Computed values

r2SCAN run on Ba3LaNiO6 (space group R-3c) finished: largest local spin magnetic moment μ_spin = 1.120 μB
WC run on HgS2Se2Zn3 (space group Amm2), ε_biax = +1% in the (010) plane finished: calculated Eg^dir = 0.713 eV
MACE-MPA-0 (machine-learned potential) run on MoSe4W, 2D slab, in-plane εxx = εyy = +4% finished: strain energy = 42.71 meV per atom, average in-plane stress σ2D (+ tensile, − compressive) = 4.776 N/m
LAK run on rock-salt HfC (space group Fm-3m) finished: density of electronic states g(E) within roughly 0.2 eV on either side of the Fermi level = 0.108 states/eV per atom, Hill-averaged shear modulus GH = 198.7 GPa, Hill-averaged Young's modulus = 471.3 GPa, single-crystal elastic constant C11 = 527.5 GPa, single-crystal elastic constant C12 = 111.1 GPa, single-crystal elastic constant C44 = 192.7 GPa; vs measured: shear modulus = 195 GPa (B1 NaCl, 298 K), Young's modulus = 424 GPa (rock salt), C11 = 500 GPa (B1 NaCl, 298 K), C12 = 114 GPa (B1 NaCl, 298 K), C44 = 180 GPa (B1 NaCl, 298 K)
HSE06@PBE run on Li5AgCl6 (space group P-3m1) finished: calculated Eg^dir = 5.062 eV
AM05 run on In2CS (space group P3m1), -1% biaxial strain in the (0001) plane finished: calculated bandgap = 0.00 eV
PBE run on C2NbV (space group P-6) finished: enthalpy of formation = -0.03 eV per atom
r2SCAN run on BaMgO6Sn2 (space group P4/mmm) finished: enthalpy of formation = -2.09 eV per atom
PBEsol run on ScMn6Sn3Si3 (space group P-6m2), -1.2% biaxial strain in the (0001) plane finished: magnetic moment per atom = 0.89 μ_B/atom
PBEsol run on BiGe2SbSe4Te (space group Cm), ε_biax = -2.4% in the (100) plane (remark: doubtful) finished: strain energy = 11.69 meV per atom
PBEsol run on ZrTaWSi6 (space group P2), -0.75% uniaxial strain along [010] finished: unit cell dimension a = 4.769 Å, b lattice parameter = 6.534 Å, lattice parameter c = 4.792 Å, density = 7.968 g/cc, mean NN distance = 2.545 Å, minimum first-shell distance around W = 2.553 Å
MACE-MPA-0 (machine-learned potential) run on cubic AgBr6Cs2In (remark: without LO-TO splitting) finished: highest-frequency Γ mode without LO–TO splitting = 160 cm-1
LDA run on Mo2NbSe8Ta, 2D slab, uniaxially strained in-plane by +0.75%, normal to a shortest lattice vector finished: work function = 5.73 eV
PET-OMat-S (machine-learned potential) run on BiNaTe2 (space group P3m1) finished: lowest zone-centre optic mode frequency (negative when imaginary) = 37.30 cm-1
LAK run on SrPbF4 (space group P4/nmm), on the lattice of BaPbF4 finished: calculated Eg^dir = 4.705 eV
PET-MAD-S 1.6 (machine-learned potential) run on C4Hf2NbTa (space group Imma), ordering with Imma symmetry, 62% of pairs unlike finished: compression modulus = 250 GPa
PBEsol run on AgCaNiP2 (space group I-4m2) finished: mean atomic volume = 16.0 Å³ per atom
CHGNet 0.3.0 (machine-learned potential) run on Au (space group Fm-3m) finished: mean atomic volume = 18.1 Å³ per atom; vs measured: volume = 16.88 Å³/atom (293 K, diffraction)
PBE run on hcp Cu, under an applied pressure of 9 GPa (remark: without LO-TO splitting) finished: highest-frequency Γ mode without LO–TO splitting = 281 cm-1
WC run on antifluorite Mg2Si finished: mean atomic volume = 21.1 Å³ per atom; vs measured: volume = 21.34 Å³/atom (diffraction)
PBE run on GaInN4Sc2 (space group P2/m) finished: mean atomic volume = 11.5 Å³ per atom
PBEsol run on Si4TiZr (space group Amm2), ε_biax = +2.4% in the (001) plane finished: unit cell dimension a = 3.694 Å, b lattice parameter = 3.679 Å, lattice parameter c = 13.76 Å, density = 4.465 g/cc, mean NN distance = 2.575 Å, minimum first-shell distance around Si = 2.435 Å
GW (G₀W₀@PBE) run on w-BN (space group P63mc) finished: calculated Eg^dir = 10.18 eV; vs measured: BN (hexagonal (layered), P63/mmc): smallest direct gap = 6.42 eV (film, 300 K, photocurrent excitation spectroscopy)
PBE+U run on FeO8Si2Zn3 (space group P21/c) finished: unit cell dimension a = 4.876 Å, b lattice parameter = 10.47 Å, lattice parameter c = 7.751 Å, angle β between the conventional lattice vectors a and c = 128.1 deg
PBE run on N4NbRu2V (space group Cm), ε_biax = -1.2% in the (001) plane finished: largest Ru–ligand distance in the first coordination shell = 2.228 Å, out-of-plane strain normal to (001) = 1.325 %
GFN1-xTB (tight binding) run on NbW2MoSe8 (space group Pmm2), -2.25% biaxial strain in the (010) plane finished: mean atomic volume = 18.0 Å³ per atom
SevenNet-l3i5 (machine-learned potential) run on AlLuO8Ta2 (space group P2) finished: Hill-averaged shear modulus GH = 66.40 GPa, Hill-averaged Young's modulus = 177.8 GPa, ν (Hill average) = 0.339, polycrystalline P-wave velocity = 5.732 km/s, vt (polycrystal) = 2.830 km/s, Debye temperature from elastic constants = 418.5 K
PBE+D3(BJ) run on MoCl (space group R-3m) finished: mean atomic volume = 17.0 Å³ per atom
PBEsol run on rock-salt InTe finished: density of electronic states g(E) within roughly 0.2 eV on either side of the Fermi level = 0.451 states/eV per atom, average band velocity magnitude at EF = 10.31 10⁵ m/s
LDA run on MnFe2CoNi8 (space group Pmm2), +2.4% uniaxial strain along [010] finished: density of electronic states g(E) within roughly 0.4 eV on either side of the Fermi level = 0.919 states/eV per atom, spin polarization around the Fermi energy = -35.47 %, largest local spin magnetic moment μ_spin = 3.083 μB
LDA run on F2HP (space group P212121), ε_biax = +2% in the (001) plane, all other strains zero finished: calculated bandgap = 3.05 eV
BLYP run on B8 MgTe, ε_biax = +2% in the (10-10) plane finished: directional harmonic mean hole mass ⟨1/mh*⟩⁻¹ = 0.291 m0, strain energy = 5.041 meV per atom, mean biaxial stress (tension positive) = 1.420 GPa